compound & space group & functional & average volume per atom [Å^3/atom] & experiment \\
\hline
B2 RuTi & Pm-3m & PET-OMat-S (machine-learned potential) & 14.6 & volume 14.42 Å³/atom (diffraction) \\
ordered In0.5Ga1.5O3 & Pc, No. 7 & SevenNet-0 (machine-learned potential) & 10.5 & - \\
Ti2CSn MAX phase & - & DFT (PBE) & 15.1 & - \\
Ga4Al2As3NP2 & C2 & DFT (PBE) & 20.1 & - \\